ZrCS (C2/m), (001) plane strained biaxially by -2%; PET-OMat-S (machine-learned potential); volume 14.7 Å³/atom
Ba2HfZrO6 (P4/mmm), [110] axis strained uniaxially by -0.5%; PBEsol; volume 14.4 Å³/atom
SbO2 (Fm-3m); PBE+D3; volume 12.2 Å³/atom; vs experiment: SbO2 (Pna21): volume 12.83 Å³/atom (diffraction)
TaMo3S8 (Imm2); LDA; volume 17.1 Å³/atom
cubic diamond (C), (001) plane strained biaxially by +1.5%; CHGNet 0.3.0+D3(BJ) (machine-learned potential); volume 5.7 Å³/atom; vs experiment: unstrained C (Fd-3m): volume 5.67 Å³/atom (323 K, diffraction)
Mo3Ag (P2/m); LDA; volume 15.3 Å³/atom
Al2Ga6Te3Se3S2 (Pm), under 4.5 GPa pressure; MACE-MPA-0+D3(BJ) (machine-learned potential); volume 22.9 Å³/atom
LuDyFe4 (F-43m); PBEsol; volume 14.5 Å³/atom
InTlBi2 (P3m1), under 3 GPa pressure; PBEsol; volume 36.3 Å³/atom
Sb2Te3 (Pnma); PBE+D3(BJ); volume 31.6 Å³/atom; vs experiment: Sb2Te3 (R-3m): volume 31.24 Å³/atom (diffraction)
GeC3O8 (C2); r2SCAN; volume 8.8 Å³/atom
CdHgZn2S4 (P3m1), +2% biaxial strain in the (0001) plane; PET-MAD-S 1.6 (machine-learned potential); volume 23.1 Å³/atom
ScAlN2 (I41/amd); PBEsol; volume 9.9 Å³/atom
Pb3Ge2Sn (P3m1); MACE-MPA-0 (machine-learned potential) (remark: doubtful: it relaxed to a cell whose proportions differ from the given one's by over 8%); volume 34.3 Å³/atom
Ni9In3C (P4/mmm); PBE; volume 12.6 Å³/atom
HgMg3S2Se2 (P3m1), (11-20) plane strained biaxially by -2%; TPSS; volume 25.4 Å³/atom